First-principles data

formula, space group, functional, volume [Å3/atom], expt.
RbAgTe, Pmma, r²SCAN, 38, -
ScTi4Al8, "C2/m, no. 12", r²SCAN, 17, -
RbLa(CO3)2, "Pmc21, no. 26", PBE, 15, -
MnIrAs, "Pnma, no. 62", r²SCAN, 15, -
yttrium disulfide (YS2), "P21/c, no. 14", HSE06, 20, -
LiTi2V2O6, "C2/m, no. 12", r²SCAN, 10, -
tantalum tetraiodide (TaI4), "Cmc21, no. 36", r²SCAN+rVV10, 36, -
GdTiMoN4, "Cmc21, no. 36", r²SCAN, 11, -
La2Cu2O5, "Pbam, no. 55", r²SCAN, 12, "volume = 12.52 Å³/atom (296 K, diffraction)"
HgHfF6, "R-3, no. 148", r²SCAN+U, 16, -
NaZnPO4, Imma, r²SCAN, 12, NaZnPO4 (P21/c): volume = 12.75 Å³/atom (diffraction)
FeV3O9, "C2/c, no. 15", r²SCAN+U, 15, -